With PET-OMat-S (machine-learned potential), we obtain for niobium molybdenum silicide (NbMo4Si) (space group #38) (ε_[001] = +2%, uniaxial) a volume of 15.7 Å3/atom. Calculations on nickel scandium oxide (NiSc2O) (space group #160) with PBEsol yield a volume of 13.5 Å3/atom. With r2SCAN, we obtain for CuBiHfS4 (space group Imma) a volume of 22.1 Å3/atom. Calculations on Ga4AlBN2As4 (space group #8) with HSE06 yield a volume of 17.3 Å3/atom. Calculations on β-cristobalite SiO2 (space group I-42d) (+3% biaxial strain in the (100) plane) with OFR2 yield a volume of 15.5 Å3/atom. In the lab, unstrained SiO2 (P3121) shows a volume of 12.58 Å³/atom (diffraction). With AM05, we obtain for GaBAs2 (space group #115) (external pressure of 3 GPa) a volume of 17.3 Å3/atom. Calculations on Sc2GaAl3 (space group R-3m) with BEEF-vdW yield a volume of 17.9 Å3/atom. Calculations on Ru2AlGa intermetallic (space group #123) with r²SCAN-L yield a volume of 13.5 Å3/atom.